With PBE, we obtain for trigonal TiSi$_3$O$_8$ [P3, #143] (at 1.5 GPa) an average electron effective mass of 3.57 m_0.

With PBEsol, we obtain for orthorhombic Mg$_2$SnS$_3$ [Immm, #71] (remark: doubtful) an average electronic part of the relative permittivity of 11.07 and a polarization-averaged long-wavelength refractive index of 3.327.

With PBE, we obtain for trigonal In$_2$NP [P3m1, #156] (+3% shear strain between [1-100] and [0001]) a frequency of the lowest Γ-point optical mode (negative values denote imaginary frequencies) of 59.92 1/cm.

Calculations on Ga2Al3N5 [R3m] with PBE yield a calculated E$_g$ (direct) of 2.873 eV. Experiment gives Ga2Al3N5 (alloy, P63mc) a band gap of 5.0 eV (film, 10 K, band-edge photoluminescence peak).